Calculated properties

* SnTiSSe3 (Pm, No. 6), nanosheet, 1L: PBE+D3(BJ) average nearest-neighbor distance 2.540 Å, out-of-plane distance between the outermost atoms 3.180 Å, lattice parameter a 3.564 Å, b-axis length 6.520 Å
* hexagonal yttrium(III) oxide (P-3m1, No. 164): HSE06@PBE calculated direct band gap 6.132 eV; vs experimental value: Y2O3 (Ia-3): band gap 5.6 eV (approximate)
* ordered Ga0.5Al0.5N (P3m1, No. 156), silicon-for-nitrogen substitution (site 1 of 6), Si doping level: 5.56%: GGA-PBE (remark: doubtful) total magnetic moment per cell 0.002 μB, maximum site-projected spin moment 0.001 μB
* marcasite iron ditelluride: GGA-PBE density of states within about 0.4 eV of the Fermi energy 0.321 states/eV per atom
* Hg2Zn2S3Se (P3m1), neutral Zn-on-Hg antisite (next to 1 S and 3 Se), 32-atom cell: HSEsol calculated width of the largest electronic gap close to E_F 0.782 eV, calculated E_gap (HOMO-LUMO) 0.782 eV
* K2NaCsCl4 (Amm2, No. 38): r²SCAN electron effective mass m* 0.48 m_0
* NbW (Cmmm), neutral O interstitial, 32-atom cell, W-rich: GGA-PBE formation enthalpy -1.44 eV
* alpha-PbO2-type GeO2 (Pbcn), (001) surface, 7.3 Å film: PBE0@PBE calculated electronic band gap 4.55 eV; vs experimental value: bulk GeO2 (amorphous): optical gap 5.6 eV (absorption edge, fused glass)
* TaMoO4 (P-6m2), Ga substituting for Mo, 1 in 4: GGA-PBE (remark: doubtful) density of states within about 0.4 eV of the Fermi energy 0.483 states/eV per atom
* ordered Al0.75In0.25N (P-43m, No. 215): PET-OMat-S+D3(BJ) (machine-learned potential) isotropic aggregate V_S 4.690 km/s, Debye temperature from elastic constants 686.3 K
* AgCaAs (P6_3/mmc, No. 194), (11-20) face, 4.4 Å slab: PBE+D3(BJ) CBM depth below vacuum 3.06 eV
* Y2HfGeO7 (Cm): MACE-MPA-0 (machine-learned potential) formation energy -3.21 eV atom⁻¹
* NbSbF (R3m, No. 160), (11-20) face, 4.6 Å slab: GGA-PBE density of states within about 0.2 eV of the Fermi energy 0.401 states/eV per atom
* NbTaLi2O6 (R-3, No. 148), (11-20) face, 10.4 Å slab: MACE-MPA-0 (machine-learned potential) (remark: doubtful: the cells may differ in a second way, such as a distortion that only some of them made, so their differences needn't come from the stated change) E_surf 0.87 J m-2
* cotunnite-type calcium dihydride: r²SCAN lattice parameter a 5.895 Å, b-axis length 3.558 Å, c-axis lattice parameter 6.772 Å, mass density 1.968 g/cm^3, average nearest-neighbor distance 2.290 Å, minimum nearest-neighbour distance 2.241 Å; vs experimental value: a = 5.945, b = 3.592, c = 6.805 Å (powder X-ray diffraction, on the paper's own axes), density 1.9 g/cm³ (298 K)
* yttrium orthoniobate (P2/c, No. 13), neutral vacancy on the oxygen sublattice (4-fold site), 24-atom cell, μ_i = μ_i(pure element): SevenNet-l3i5 (machine-learned potential) formation enthalpy 5.74 eV
* Sn2MgO3 (Cmc2_1, No. 36), nanosheet, 2L: PBE+D3(BJ) ionization potential (IP) 4.89 eV
* orthorhombic NiGe (Pnma): GGA-PBEsol lattice parameter a 5.316 Å, b-axis length 3.437 Å, c-axis lattice parameter 5.731 Å, mass density 8.329 g/cm^3, average nearest-neighbor distance 2.322 Å, minimum nearest-neighbour distance 2.322 Å; vs experimental value: a = 5.4, b = 3.45, c = 5.85 Å (powder, X-ray diffraction, on the paper's own axes)
* zinc gallium telluride (C2, No. 5): HSEsol calculated electronic band gap 1.63 eV; vs experimental value: ZnGa2Te4 (phase not stated): band gap 1.35 eV (298 K, defect chalcopyrite structure uncertain)
* ScFeGe (P31m), Mo substituting for Fe, 1 in 9: GGA-PBE lattice parameter a 6.578 Å, c-axis lattice parameter 3.927 Å, average nearest-neighbor distance at the 6-coordinate dopant site 2.637 Å, change in average atomic volume 1.686 %
* fcc yttrium: PET-MAD-S 1.6 (machine-learned potential) B_0 35 GPa; vs experimental value: Y (hexagonal, P63/mmc): bulk modulus 41.4 GPa (single crystal, 300 K, Reuss value from single-crystal elastic constants)
* β-Si3N4 (P63/m), (0001) surface, 4.4 Å film: GGA-PBEsol (remark: doubtful: it includes the strain energy of another functional's geometry) E_surf 3.15 J m-2; vs experimental value: Si3N4 (phase not stated): mean surface energy 1.8 J/m² (powder, clean, not oxidised)
* LaRbO2 (R-3m, No. 166), (11-20) face, 5.6 Å slab: PBE+D3 ionization potential (IP) 2.71 eV
* hexagonal molybdenum monophosphide, (11-20) face, 9.6 Å slab: GGA-PBEsol average nearest-neighbor distance 2.404 Å, height difference between the highest and lowest nuclei in the film 8.282 Å, minimum nearest-neighbour distance 2.356 Å